DFT results

crystal & space group & system & lab value & theory & result \\
\hline
LuN2Ta & R3m & temperature: 300 & - & DFT (r2SCAN) & lattice thermal conductivity in its best direction at 300 K by the Boltzmann equation in r2SCAN 97.46 W/(m K); lattice thermal conductivity in its worst direction at 300 K by the Boltzmann equation in r2SCAN 44.06 W/(m K); ratio of the best direction's lattice thermal conductivity to the worst's at 300 K by the Boltzmann equation in r2SCAN 2.21; mean lattice thermal conductivity with one isotope of each element at 300 K by the Boltzmann equation in r2SCAN 79.76 W/(m K); mean width of the phonons, as a share of their frequency, at 300 K by the Boltzmann equation in r2SCAN 0.3 %; free path beyond which half of the heat is carried at 300 K by the Boltzmann equation in r2SCAN 142.0 nm \\
LaNiF7 & P312 & - & - & r2SCAN+U & theoretical least direct gap 2.69 eV \\
AlHfF7 & P21 & - & - & DD-r2SCANH with spin-orbit coupling & theoretical band gap 12.69 eV \\
CdCl12Y4 & C2/m & - & - & r2SCAN+rVV10 & theoretical Kane energy of the transition across the least direct gap 0.04 eV \\
double perovskite CrO6Sr2W & - & - & - & DFT (r2SCAN) & volume 12.0 Å³/atom \\
As5Cd2Ga5I4 & Imm2 & - & - & r2SCAN+rVV10 & volume 28.9 Å³/atom \\
Br2Pt3SSe & Imm2 & - & - & r2SCAN with spin-orbit coupling & spin splitting at the conduction edge in r2SCAN 46 meV; spin splitting at the valence edge in r2SCAN 0.000 meV; linear coefficient of the valence edge's spin splitting in r2SCAN 0.01 eV Å; valley splitting of the valence edge in r2SCAN 0.000 meV \\
Ba2TiOF6 & Cc & - & - & at 0 K, PBEsol & largest clamped Pockels coefficient r 27.59 pm/V; largest clamped n³r 169.5 pm/V; largest clamped n³r over the permittivity along the field 11.20 pm/V \\
Ti3VC4 & Pm-3m & - & - & DFT (r2SCAN) & volume 9.8 Å³/atom \\
AlNaSSe & Ima2 & - & - & r2SCAN, of the electrons alone, at long wavelengths & birefringence 0.160; refractive index 2.162 \\
CaO6P2 & P1 & - & - & DFT (r2SCAN) & theoretical band gap 5.95 eV \\
ThZr(CN2)N2 & P-3m1 & - & - & DFT (r2SCAN) & formation energy -1.29 eV/atom \\
1T-S2Ta & - & - & S2Ta (Fmm2): volume 35.06 Å³/atom (diffraction) & vdW-DF3-opt2 & volume 19.0 Å³/atom \\
KSb & P212121 & - & KSb (P21/c): density 3.52 g/cm³ (X-ray) & r2SCAN+rVV10 & density 3.51 g/cm³; energy above competing phases -37 meV/atom; cohesive energy 2.42 eV/atom \\
LiO3P & P64 & - & LiO3P (P21/c): volume 11.91 Å³/atom (diffraction) & r2SCAN+rVV10 & volume 18.5 Å³/atom \\
Hg2Mo3Te3 & P-6m2 & - & - & r2SCAN+rVV10 & formation energy -0.11 eV/atom \\
Nb9S & Amm2 & - & - & DFT (r2SCAN) & net magnetic moment 0.00 μB/atom \\
Cs2MoBr6 & I4/mmm & - & - & r2SCAN+rVV10 & volume 33.5 Å³/atom \\
AgBi2Na5 & P-6m2 & - & - & DFT (r2SCAN) & net magnetic moment 0.00 μB/atom \\
Ba4In2N & Cmmm & - & - & DFT (r2SCAN) & formation energy -0.57 eV/atom \\
Nb5SeS & I4mm & - & - & DFT (r2SCAN) & formation energy -0.59 eV/atom \\
CaP2Rh2 & I4/mmm & - & - & DFT (r2SCAN) & density 6.57 g/cm³; energy above competing phases 33 meV/atom; states at Fermi level 0.62 per eV per atom \\
AsF6K & R-3 & - & - & r2SCAN+rVV10 & density 3.59 g/cm³; energy above competing phases -254 meV/atom; cohesive energy 3.85 eV/atom \\
BNaO6Si2 & P43 & - & - & PBEsol, of the electrons alone, at long wavelengths & refractive index 1.597; birefringence 0.000 \\
LiRhH & P4/mmm & - & - & DFT (r2SCAN) & formation energy -0.22 eV/atom \\
GeLi2Ni2Si & P4mm & - & - & DFT (r2SCAN) & formation energy -0.35 eV/atom \\
C2ScZr & R-3m & - & - & DFT (r2SCAN) & formation energy -0.66 eV/atom \\
NaO6VW & Cm & - & - & DFT (r2SCAN) & theoretical band gap 3.26 eV \\
BCaOs & P4/nmm & - & - & DFT (r2SCAN) & theoretical band gap 0.00 eV \\
cubic BN & - & - & volume 5.91 Å³/atom (diffraction) & r2SCAN+D4 & volume 5.8 Å³/atom \\
HfNO2Y & R3m & gap: HSE06, wavelength: 589, thickness: 500 & - & an independent-particle absorption spectrum (r2SCAN+rVV10, shifted to HSE06's gap) & Abbe number 28.6 \\
Al5CoSc & P4/mmm & - & - & DFT-PBE & density 3.49 g/cm³; energy above competing phases -8 meV/atom; cohesive energy 4.24 eV/atom; states at Fermi level 0.33 per eV per atom \\